Computed values

Calculations on LiBiTi2O6 (space group R3) with DFT (PBEsol) yield a lattice constant a of 5.364 Å, a lattice constant c of 13.60 Å, a density of 5.993 g/cm³, a mean distance to the nearest neighbour of 1.940 Å, a shortest distance from O to its first shell of neighbours of 1.857 Å and a longest distance from O to its first shell of neighbours of 2.380 Å.
Calculations on GeNbCSn (space group Pmm2) with PET-OMat-S (machine-learned potential) (remark: doubtful: it relaxed to a cell whose proportions differ from the given one's by over 8%) yield a bulk modulus of 79 GPa.
Calculations on WReS3Te (space group P3m1) with DFT-LDA yield a net moment of 0.0 μB per atom.
With PET-OMat-S (machine-learned potential), we obtain for ordered In0.75Ga0.25P (space group Amm2) a shear modulus (Hill average) of 33.01 GPa, a Young's modulus (Hill average) of 84.20 GPa, a Poisson's ratio (Hill average) of 0.275, a Vickers hardness (empirical estimate) of 4.985 GPa, a longitudinal speed of sound in a polycrystal of 4.884 km/s and a transverse speed of sound in a polycrystal of 2.719 km/s.
With DFT (PBE), we obtain for perovskite thallium manganese trifluoride (+2.25% uniaxial strain along [001]) a hole mass (harmonic mean over directions) of 3.191 m_e, a largest spin moment on one atom of 4.410 μB, an energy relative to the unstrained cell of 1.417 meV/atom and a uniaxial stress, positive in tension of 1.409 GPa. As measured, unstrained TlMnF3 (cubic perovskite, Pm-3m) has an ordered moment of 4.9 μB (for Mn, 4.2 K, neutron diffraction).
With PBE+U, we obtain for Sr3MgCoO6 (space group R-3c) (spins alternating (0001) planes) a net moment of 0.0 μB per atom.
Calculations on In3PAs2 (space group I-4m2) with r2SCAN+rVV10 yield a shear modulus (Hill average) of 30.36 GPa, a Young's modulus (Hill average) of 78.52 GPa, an elastic constant C11 of 111.2 GPa, an elastic constant C12 of 28.47 GPa and an elastic constant C13 of 50.17 GPa.
With GW (G0W0 from PBE), we obtain for B1 lead(II) selenide (at 1 GPa) a calculated band gap of 0.7 eV. In experiments on PbSe (Fm-3m) at ambient pressure, the band gap is 0.28 eV (direct).
Calculations on lithium metatitanate (space group Immm) (+2.25% shear strain between [001] and [100]) with PET-MAD-S 1.6 (machine-learned potential) yield an energy relative to the unstrained cell of 0.291 meV/atom and a shear stress of 0.536 GPa.
Calculations on GdScO3 (space group Pnma) (+0.8% uniaxial strain along [010]) with DFT (r2SCAN) yield a mean electron mass of 2.21 electron masses.
With rSCAN, we obtain for ordered HfGa0.75Al0.25 (space group Pmmm) a density of states within about 0.2 eV of the Fermi level of 0.629 states/eV per atom.
Calculations on PdNi3In2 (space group P-6m2) (-1% biaxial strain in the (0001) plane) with DFT (PBEsol) yield a strain normal to the (0001) plane of 0.677 %.
Calculations on Lu3TaO7 (space group Cmmm) with DFT (PBE) yield a mean electron mass of 0.48 electron masses.
Calculations on Mg6GaSn (space group P4/mmm) with SevenNet-0 (machine-learned potential) yield a shear modulus (Hill average) of 7.53 GPa, a Young's modulus (Hill average) of 21.25 GPa, an elastic constant C11 of 54.41 GPa, an elastic constant C12 of 32.42 GPa, an elastic constant C13 of 32.58 GPa and an elastic constant C33 of 53.21 GPa.
Calculations on Li2SrNb2O7 (space group I4/mmm) (+1% biaxial strain in the (001) plane) with DFT (PBE) yield a volume of 12 Å³ per atom. Measurements on unstrained Li2SrNb2O7 (I4/mmm) find a volume of 11.76 Å³/atom (diffraction).
With DFT (PBE), we obtain for Ba2TiSnO6 (space group Pmm2) (+0.5% biaxial strain in the (010) plane) a calculated band gap of 1.6 eV.
With r2SCAN+SOC, we obtain for thorium diantimonide (space group P4/nmm) an energy of formation of -0.9 eV per atom.
With PET-MAD-S 1.6 (machine-learned potential), we obtain for MgCu2TiO4 (space group C2/m) (+3% biaxial strain in the (100) plane) a volume of 12 Å³ per atom.
Calculations on Cu3TeS3Cl (space group R3m) with DFT (r2SCAN) (remark: doubtful) yield a hole mass (harmonic mean over directions) of 0.856 m_e.
With MACE-MPA-0 (machine-learned potential), we obtain for ordered Pt2Ge0.5Si0.5 (space group P-6m2) (remark: without LO-TO splitting) a top optical phonon of 252 cm⁻¹.
Calculations on brookite titania (-1.5% biaxial strain in the (100) plane) with GFN1-xTB (tight binding) yield a calculated smallest direct gap of 2.127 eV. Experimentally, unstrained TiO2 (brookite, Pbca) has a band gap of 3.2 eV.
With vdW-DF-cx, we obtain for Ti2MoN3 (space group Immm) (remark: doubtful: it includes the strain energy of another functional's geometry) an energy of formation of -1.5 eV per atom.
Calculations on BaSrHfTiO6 (space group Pmmm) (-0.75% uniaxial strain along [001]) with DFT (r2SCAN) yield a calculated smallest direct gap of 2.812 eV.
Calculations on ordered Hf0.5Zr0.5O2 (space group P-4m2) (+3.6% uniaxial strain along [001], other dimensions held) with PET-MAD-S 1.6 (machine-learned potential) yield an energy relative to the unstrained cell of 12.49 meV/atom and a uniaxial stress, positive in tension of 9.181 GPa.